Heusler Co2FeSn [Fm-3m], (110) surface by r²SCAN (remark: on (110), next to Co and Fe) => energy of NH3's fragments side by side in r2SCAN -0.78 eV
HfPd5(131) surface [Cmmm] by r2SCAN+rVV10 => work function 4.80 eV
Sc4GeS2 [Cmcm] by r²SCAN => bulk modulus 95 GPa
Cu16Fe9Si7Se32 [C2] by r²SCAN (remark: the magnetic order is undecided) => net magnetic moment 0.00 μB/atom
Ag2ZnSiTeS3 [P1] by r2SCAN+rVV10 => density 4.96 g/cm³, energy above competing phases 78 meV/atom, cohesive energy 3.55 eV/atom
Ca5Ge2N6 [C2/c] by r2SCAN+rVV10 => density 3.69 g/cm³, energy above competing phases 15 meV/atom, cohesive energy 4.67 eV/atom
wurtz-stannite Cu2MgSiSe4 by HSE06 with spin-orbit coupling where it matters, averaged at 300 K, over all directions => mean hole mass in HSE06 0.76 mₑ
GdSi2 [I41/amd] by r²SCAN => formation energy -0.58 eV/atom
Sr3CaO4 [Pm-3m], Ni interstitial (Ni_i) by r2SCAN, against HSE06's band edges => defect's donor level, below the conduction-band bottom 2.03 eV, defect's deepest level, from the nearer band edge 2.03 eV
AgCdInPo3 [Cm] by HSE => theoretical band gap 0.00 eV
Li3Sr2Ge5 [Ibam], (010) surface by r²SCAN => surface energy 0.71 J/m2
HfMoBe4 [F-43m] by r²SCAN => largest atomic moment 0.71 μB, magnetisation 0.23 T, size of the spin polarisation at Fermi level 52 %, lead of parallel spins over the best other order 23 meV per magnetic atom
ScCoGe2 [Pbam] by r²SCAN => net magnetic moment 0.05 μB/atom
Pd6InBi [P4/mmm] by r²SCAN => formation energy -0.39 eV/atom
Sb4(AsO4)(PO4)3(111) surface [Cm] by r2SCAN+rVV10 => surface energy 0.68 J/m2
Si32C32O [Cm], spin polarisation off by r²SCAN => density 3.21 g/cm³, cohesive energy 6.36 eV/atom
A15 Mo3Al, neutral vacancy on the Mo sublattice (VMo) by r²SCAN => change of the net moment by a vacancy 0.00 μB
InTaSe2 [P-6m2] by r2SCAN+rVV10 => density 8.07 g/cm³, energy above competing phases -17 meV/atom, cohesive energy 4.84 eV/atom, states at Fermi level 0.36 per eV per atom
Mg3MnO4 [R-3m], ion: H, by: interstitial, directions: 1 by r2SCAN+U (on a learned potential's structures, which DFT didn't relax again where its forces were small, with any size correction from that potential's own relaxations) => migration barrier for interstitial H along the easiest path 0.319 eV
Ta3Co(111) surface [Pm-3n] by r²SCAN => work function 3.86 eV
B3 AlSb(110) surface, against: ZnTe by HSE06, as a correction to r2SCAN+rVV10 => ionisation energy by HSE06 5.16 eV, electron affinity by HSE06 3.46 eV; vs measured: ionisation energy 5.22 eV (single crystal, (110) face, 2e+17 carriers per cm³, 300 K, p-type, photoemission threshold), electron affinity 3.6 eV ((110) face, photoelectric threshold minus the band gap)
Cr3Si-type V3Ge by GGA-PBEsol => bulk modulus 202 GPa; vs measured: bulk modulus 169.2 GPa (298 K, adiabatic)
CaBeO2 [P212121] by r²SCAN => density 3.34 g/cm³, energy above competing phases 161 meV/atom, cohesive energy 5.83 eV/atom
Tl24Zn7SnCl40(101) surface [I-4m2] by r²SCAN => surface energy 0.17 J/m2